First-principles data

* CeIr2B2C [I4/mmm]: r²SCAN calculated bandgap energy 0.00 eV
* Rb2CuP3S9 [P-1]: HSEsol calculated bandgap energy 3.21 eV
* Ag3PS4 [Pmn21]: HSE calculated bandgap energy 2.34 eV; vs observed: band gap 2.43 eV (powder, diffuse reflectance)
* Cs3TaS4 [I-43m]: HSE calculated bandgap energy 3.67 eV
* Na4BaBi2 [R-3m]: r²SCAN+rVV10 calculated bandgap energy 0.66 eV
* L-Mg2NF: HSE calculated bandgap energy 3.60 eV
* double perovskite Ca2MnReO6 [P21/c]: GGA-PBE calculated bandgap energy 0.00 eV
* LuYN2 [P4/mmm]: HSE calculated bandgap energy 0.99 eV
* Rb2FeAuF6 [C2/m]: r²SCAN+U calculated bandgap energy 2.14 eV
* Li3AlSiO5 [P2_1]: HSE calculated bandgap energy 6.87 eV
* ζ-Fe2N-type V2C: r²SCAN calculated bandgap energy 0.00 eV; vs observed: VC0.5 (alloy, orthorhombic, Pbcn): band gap 0 eV (a metal, no gap)
* NaAuF4 [P42/m]: DD-r²SCANH with spin-orbit coupling calculated bandgap energy 8.61 eV
* Rb4Fe2O3 [C2/m]: r²SCAN calculated bandgap energy 1.16 eV
* CuSi2O5 [Cmc2_1]: r²SCAN+rVV10 calculated bandgap energy 1.45 eV
* CsCuF4 [I4/mcm]: HSE calculated bandgap energy 4.28 eV
* Ag2PbO2 [C2/c]: HSE calculated bandgap energy 2.13 eV
* SnGeS3 [P2_1/c]: HSE calculated bandgap energy 2.17 eV; vs observed: band gap 2.23 eV
* CsLaIrH5 [P4/nmm]: HSE calculated bandgap energy 0.62 eV
* TlCl [P63/mmc]: HSE calculated bandgap energy 3.12 eV; vs observed: TlCl (cubic, Pm-3m): band gap 3.2 eV
* In2Se3 [R3m]: HSE calculated bandgap energy 1.34 eV; vs observed: band gap 1.4 eV (alpha, layered rhombohedral (3R), photoluminescence)
* inverse spinel NiAl2O4 [Imma]: r²SCAN+rVV10 calculated bandgap energy 2.99 eV; vs observed: NiAl2O4 (spinel, Fd-3m): optical gap 3.34 eV (ceramic, 298 K, direct-transition plot, UV-Vis absorption)
* PtSnI6 [R3]: HSE calculated bandgap energy 1.03 eV
* CsCrO2 [I-4]: HSE calculated bandgap energy 0.58 eV
* Cu2O [Pn-3m]: r²SCAN calculated bandgap energy 0.79 eV; vs observed: band gap 2.1 eV (298 K)
* Lu2Be2SiO7 [P-42_1m]: GW (G0W0@r²SCAN) calculated bandgap energy 7.75 eV
* BaRh4P4 [C2/m], NSP calculation: r²SCAN+rVV10 calculated bandgap energy 0.00 eV
* Tl4CdF6 [R-3]: HSEsol calculated bandgap energy 4.18 eV
* KCaSb [F-43m]: HSE calculated bandgap energy 2.13 eV
* Rb2BaSnTe4 [I-42m]: HSE calculated bandgap energy 1.77 eV
* SiHBr3·H2O [P1]: rev-vdW-DF2 calculated bandgap energy 3.65 eV
* Ca3BiO3I3 [P2_1/m]: HSE calculated bandgap energy 4.69 eV
* Na3PrS3 [R-3c]: r²SCAN (remark: 4f levels left out) calculated bandgap energy 2.18 eV